Computed values

Q: What does DFT (PBEsol) give for ZrSnO4 (P-4m2)?
A: The density is 6.672 g/cm³, the mean distance to the nearest neighbour is 2.047 Å, the lattice constant a is 3.577 Å, the lattice constant c is 5.329 Å and the mean distance from the Sn site to its 8 nearest neighbours is 2.251 Å.

Task: estimate the DFT (PBEsol) result for BeMg₃S₃Se (R3m).
Answer: density 2.518 g/cm³, mean distance to the nearest neighbour 2.330 Å, lattice constant a 3.886 Å, lattice constant c 38.90 Å and mean distance from the Mg site to its 4 nearest neighbours 2.450 Å

Task: estimate the rev-vdW-DF2 result for Ga₃NSb₂ (Immm).
Answer: density 6.439 g/cm³, mean distance to the nearest neighbour 2.391 Å, lattice constant a 3.107 Å, lattice constant b 4.931 Å, lattice constant c 15.71 Å and mean distance from the Ga site to its 2 nearest neighbours 2.225 Å

Task: estimate the DFT (PBE) result for Mo₄CP₂ (P6̄2m).
Answer: density 8.129 g/cm³, mean distance to the nearest neighbour 2.207 Å, lattice constant a 10.05 Å, lattice constant c 3.206 Å and mean distance from the Mo site to its first shell of neighbours 2.130 Å

Q: What does DFT (PBE) give for CoPdSi₄ (R3̄m)?
A: The density is 5.325 g/cm³, the mean distance to the nearest neighbour is 2.346 Å, the lattice constant a is 3.878 Å, the lattice constant c is 39.90 Å and the mean distance from the Pd site to its 8 nearest neighbours is 2.496 Å.

Task: estimate the DFT (r2SCAN) result for B3 AlSb ((001) in-plane biaxial strain of +2%).
Answer: density 4.096 g/cm³, mean distance to the nearest neighbour 2.696 Å, shortest distance from Sb to its first shell of neighbours 2.696 Å, longest distance from Sb to its first shell of neighbours 2.696 Å and strain normal to the (001) plane -1.924 %
Measurements on unstrained AlSb (zincblende, F-43m) find a density of 4.3 g/cm³ (300 K).

Task: estimate the DFT (PBEsol) result for LaScO₃ (R3c).
Answer: density 5.837 g/cm³, mean distance to the nearest neighbour 2.126 Å, lattice constant a 5.731 Å, lattice constant c 13.92 Å and mean distance from the La site to its 6 nearest neighbours 2.497 Å
As measured, LaScO3 (perovskite, Pnma) has a density of 5.786 g/cm³ (from unit-cell volume).

Task: estimate the DFT (PBE) result for TiMnO₄ (Cmmm).
Answer: density 4.586 g/cm³, mean distance to the nearest neighbour 1.917 Å, lattice constant a 6.394 Å, lattice constant b 6.457 Å, lattice constant c 2.926 Å and mean distance from the Ti site to its 6 nearest neighbours 1.963 Å

Q: What does DFT (PBEsol) give for KMoSO (R3m)?
A: The density is 4.981 g/cm³, the mean distance to the nearest neighbour is 2.336 Å, the lattice constant a is 3.144 Å, the lattice constant c is 21.39 Å and the mean distance from the K site to its 3 nearest neighbours is 2.517 Å.

Q: What does DFT (PBEsol) give for zinc-blende AlAs ((001) in-plane biaxial strain of +1.5%)?
A: The density is 3.639 g/cm³, the mean distance to the nearest neighbour is 2.472 Å, the shortest distance from Al to its first shell of neighbours is 2.472 Å, the longest distance from Al to its first shell of neighbours is 2.472 Å and the strain normal to the (001) plane is -1.547 %.
When unstrained AlAs (zincblende, F-43m) is measured, the density is 3.76 g/cm³.

Q: What does DFT (PBEsol) give for Ti₃Ir₃GeSi₂ (P6̄)?
A: The density is 10.81 g/cm³, the mean distance to the nearest neighbour is 2.486 Å, the lattice constant a is 6.329 Å, the lattice constant c is 3.758 Å and the mean distance from the Ir site to its 12 nearest neighbours is 2.731 Å.

Task: estimate the DFT (PBE) result for WVSe₄ (Cmmm).
Answer: density 7.163 g/cm³, mean distance to the nearest neighbour 2.482 Å, lattice constant a 8.604 Å, lattice constant b 8.756 Å, lattice constant c 3.389 Å and mean distance from the Se site to its 3 nearest neighbours 2.497 Å

Task: estimate the DFT (PBEsol) result for NbRu (R-3m).
Answer: density 10.43 g/cm³, mean distance to the nearest neighbour 2.751 Å, lattice constant a 2.840 Å, lattice constant c 13.26 Å and mean distance from the Nb site to its 12 nearest neighbours 2.796 Å

Task: estimate the DFT (PBEsol) result for Li₂NiHfS₄ (P2/m).
Answer: density 4.810 g/cm³, mean distance to the nearest neighbour 2.375 Å, lattice constant a 6.165 Å, lattice constant b 3.435 Å, lattice constant c 6.245 Å and β of the conventional cell 98.08 °

Q: What does DFT (PBEsol) give for bcc Au?
A: The density is 19.20 g/cm³, the mean distance to the nearest neighbour is 2.807 Å, the lattice constant a is 3.242 Å and the mean distance from the Au site to its 8 nearest neighbours is 2.807 Å.
Measurements on Au (Fm-3m) find a density of 19.32 g/cm³ (cast).

Q: What does DFT (PBE) give for CaZrNP (R3m)?
A: The density is 4.314 g/cm³, the mean distance to the nearest neighbour is 2.466 Å, the lattice constant a is 3.532 Å, the lattice constant c is 18.84 Å and the mean distance from the Zr site to its 3 nearest neighbours is 2.311 Å.

Task: estimate the DFT (PBE) result for 4H-Ge.
Answer: density 5.033 g/cm³, mean distance to the nearest neighbour 2.492 Å, lattice constant a 4.072 Å, lattice constant c 13.35 Å and shortest distance from Ge to another atom 2.489 Å
Experimentally, Ge (P63/mmc) has a = 3.99, c = 13.107 Å (4-layer polytype, powder X-ray diffraction refinement). Experimentally, Ge (diamond type, Fd-3m) has a density of 5.35 g/cm³.

Task: estimate the DFT (PBE) result for La₂Ga₂P₂SbAs (Pmm2).
Answer: density 4.528 g/cm³, mean distance to the nearest neighbour 2.596 Å, lattice constant a 4.107 Å, lattice constant b 4.429 Å, lattice constant c 13.63 Å and mean distance from the La site to its 4 nearest neighbours 2.942 Å

Task: estimate the DFT (PBE) result for BiVO₃ (R3m).
Answer: density 7.893 g/cm³, mean distance to the nearest neighbour 2.014 Å, lattice constant a 5.638 Å, lattice constant c 7.060 Å and mean distance from the V site to its 6 nearest neighbours 2.020 Å

Task: estimate the DFT (r2SCAN) result for IrNi₃SiGe₃ (Pm).
Answer: density 9.376 g/cm³, mean distance to the nearest neighbour 2.348 Å, lattice constant a 5.296 Å, lattice constant b 3.452 Å, lattice constant c 5.951 Å and β of the conventional cell 90.36 °

Q: What does rVV10 give for Ge₂V₂Te₅ (P3̄m1)?
A: The density is 6.005 g/cm³, the mean distance to the nearest neighbour is 2.868 Å, the lattice constant a is 4.125 Å, the lattice constant c is 16.61 Å and the mean distance from the V site to its 6 nearest neighbours is 2.840 Å.

Task: estimate the DFT (PBEsol) result for TaNbSe₅ (Pm).
Answer: density 5.752 g/cm³, mean distance to the nearest neighbour 2.491 Å, lattice constant a 5.102 Å, lattice constant b 4.960 Å, lattice constant c 8.041 Å and β of the conventional cell 108.4 °

Q: What does DFT (PBE) give for TaNbP2 (P3m1)?
A: The density is 7.123 g/cm³, the mean distance to the nearest neighbour is 2.418 Å, the lattice constant a is 3.426 Å, the lattice constant c is 23.10 Å and the mean distance from the P site to its 4 nearest neighbours is 2.436 Å.

Task: estimate the DFT (PBE) result for Cs₂MoNaF₆ (Fm3̄m).
Answer: density 4.545 g/cm³, mean distance to the nearest neighbour 2.337 Å, lattice constant a 8.999 Å and mean distance from the Na site to its 6 nearest neighbours 2.416 Å